First-principles data

formula; symmetry; system; method; remark; result; observed
La1 Lu1 Sc2 Se6; P3m1; -3% uniaxial strain along [1-100]; PBEsol; -; "cell parameter a 4.347 Å; lattice parameter c 14.67 Å; calculated density 5.874 g/cm³; average nearest-neighbor distance ⟨d_NN⟩ 2.726 Å; shortest bond length from La to its first coordination sphere 2.850 Å; maximum distance from La to its first-shell neighbors 3.347 Å"; -
Sn1 Ti3; Cmcm; -4.5% biaxial strain in the (001) plane; r2SCAN; -; "cell parameter a 5.475 Å; cell length b 10.02 Å; lattice parameter c 4.873 Å; calculated density 6.518 g/cm³; average nearest-neighbor distance ⟨d_NN⟩ 2.693 Å; shortest bond length from Ti to its first coordination sphere 2.646 Å"; "Sn1 Ti3 (Cmcm): a = 5.87, b = 10.37, c = 4.76 Å (93 K, powder X-ray diffraction, on the paper's own axes); unstrained Sn1 Ti3 (P63/mmc): density 6 g/cm³"
Cs2 H4 Ni1; I4/mmm; -; PBEsol; -; "cell parameter a 6.095 Å; lattice parameter c 8.295 Å; calculated density 3.541 g/cm³; average nearest-neighbor distance ⟨d_NN⟩ 1.963 Å"; -
Te2 W1; P-6m2; -0.5% biaxial strain in the (0001) plane; r²SCAN+rVV10; -; "cell parameter a 3.531 Å; lattice parameter c 29.07 Å; calculated density 9.291 g/cm³; average nearest-neighbor distance ⟨d_NN⟩ 2.723 Å; shortest bond length from W to its first coordination sphere 2.723 Å; maximum distance from W to its first-shell neighbors 2.724 Å"; unstrained Te2 W1 (Pmn21): density 9.43 g/cm³
B1 Ga2 In1 Sb4; P-4m2; -; r2SCAN; -; "cell parameter a 4.226 Å; lattice parameter c 12.29 Å; calculated density 5.690 g/cm³; average nearest-neighbor distance ⟨d_NN⟩ 2.573 Å"; -
Au2 Cu2 In3 Sn1; Pmm2; -; r2SCAN; -; "cell parameter a 3.683 Å; cell length b 4.150 Å; lattice parameter c 10.24 Å; calculated density 10.44 g/cm³; average nearest-neighbor distance ⟨d_NN⟩ 2.711 Å"; -
Co7 Cr1; P4/mmm; +1.5% biaxial strain in the (001) plane; PBEsol; doubtful; "cell parameter a 4.974 Å; lattice parameter c 3.385 Å; calculated density 9.212 g/cm³; average nearest-neighbor distance ⟨d_NN⟩ 2.440 Å; shortest bond length from Co to its first coordination sphere 2.438 Å; maximum distance from Co to its first-shell neighbors 2.491 Å"; -
Al1 Sn3 Y12; P4/mmm; -; r2SCAN; -; "cell parameter a 4.822 Å; lattice parameter c 19.28 Å; calculated density 5.371 g/cm³; average nearest-neighbor distance ⟨d_NN⟩ 3.395 Å"; -
Ta2RuCo3Ni2; Cmmm; -; r2SCAN; -; "cell parameter a 7.351 Å; cell length b 7.409 Å; lattice parameter c 3.660 Å; calculated density 12.61 g/cm³; average nearest-neighbor distance ⟨d_NN⟩ 2.574 Å"; -
Co3 Fe4; I4/mmm; -; PBEsol; -; "cell parameter a 2.798 Å; lattice parameter c 19.64 Å; calculated density 8.645 g/cm³; average nearest-neighbor distance ⟨d_NN⟩ 2.423 Å"; -
As4 Ga4 In3 Sb3; R3m; at 3 GPa; r2SCAN; -; "cell parameter a 4.213 Å; lattice parameter c 72.59 Å; calculated density 5.751 g/cm³; average nearest-neighbor distance ⟨d_NN⟩ 2.531 Å; shortest bond length from In to its first coordination sphere 2.589 Å; maximum distance from In to its first-shell neighbors 2.793 Å"; -
Hf3 N6 Ta2 W1; P3m1; +1.5% uniaxial strain along [11-20]; r2SCAN; -; "cell parameter a 3.008 Å; lattice parameter c 16.73 Å; calculated density 14.62 g/cm³; average nearest-neighbor distance ⟨d_NN⟩ 2.194 Å; shortest bond length from N to its first coordination sphere 2.165 Å; maximum distance from N to its first-shell neighbors 2.337 Å"; -
S3 Se1 W2; Cm; -1.2% biaxial strain in the (100) plane; r²SCAN+D3(BJ); -; "cell parameter a 12.80 Å; cell length b 3.165 Å; lattice parameter c 5.476 Å; calculated density 8.207 g/cm³; average nearest-neighbor distance ⟨d_NN⟩ 2.416 Å; shortest bond length from W to its first coordination sphere 2.392 Å"; -
Al1 Eu2 Zn7; P-4m2; -1% uniaxial strain along [110]; PBEsol; -; "cell parameter a 4.157 Å; lattice parameter c 10.69 Å; calculated density 7.089 g/cm³; average nearest-neighbor distance ⟨d_NN⟩ 2.630 Å; shortest bond length from Al to its first coordination sphere 2.546 Å; maximum distance from Al to its first-shell neighbors 2.546 Å"; -
Ir1 Ni1 Sr1; Imma; -1.6% uniaxial strain along [100]; r2SCAN; -; "cell parameter a 5.163 Å; cell length b 5.402 Å; lattice parameter c 7.635 Å; calculated density 10.56 g/cm³; average nearest-neighbor distance ⟨d_NN⟩ 2.771 Å; shortest bond length from Ni to its first coordination sphere 2.671 Å"; -
HfTi2SiC4; P3m1; -; r2SCAN; -; "cell parameter a 3.370 Å; lattice parameter c 10.60 Å; calculated density 5.580 g/cm³; average nearest-neighbor distance ⟨d_NN⟩ 1.987 Å"; -